Within DFT (PBE), Sc3Zr in P63/mmc is found to have a cell volume per atom of 24.1 A^3/atom.
Within r2SCAN meta-GGA, Nb7Rh6 in R-3m is found to have a cell volume per atom of 16.1 A^3/atom.
MgBaSiS₄ in I4̄, #82 was studied in r2SCAN+rVV10, where its cell volume per atom equals 25.3 A^3/atom.
Within r2SCAN meta-GGA, HgLi₄S₃ in P4/mmm, #123 is found to have a cell volume per atom of 21.6 A^3/atom.
Within r2SCAN+U, MnPO3 in P-31m is found to have a cell volume per atom of 12.3 A^3/atom.
Within r2SCAN+U+rVV10, Mn₃K₂Br₂Cl₆ in R3̄m, #166 is found to have a cell volume per atom of 27.3 A^3/atom.
Within DFT (PBE), Al₃CuNi₄ in R3̄m, #166 is found to have a cell volume per atom of 11.9 A^3/atom.
Within r2SCAN meta-GGA, Rb2MgZnF6 in Fm-3m is found to have a cell volume per atom of 13.6 A^3/atom.
Within r2SCAN+rVV10, Au₂PbSeS in P4₁, #76 is found to have a cell volume per atom of 24.8 A^3/atom.
Sr3V2O8 in R-3m was studied in r2SCANh, where its cell volume per atom equals 14.0 A^3/atom. Measurements on it find a volume of 14.10 Å³/atom (diffraction).
ZnYCsTe₃ in Cmcm, #63 was studied in r2SCAN+rVV10, where its cell volume per atom equals 35.6 A^3/atom. When it is measured, the volume is 35.46 Å³/atom (153 K, diffraction).
Ni₄ScB in P6/mmm, #191 was studied in DFT (PBE), where its cell volume per atom equals 11.8 A^3/atom.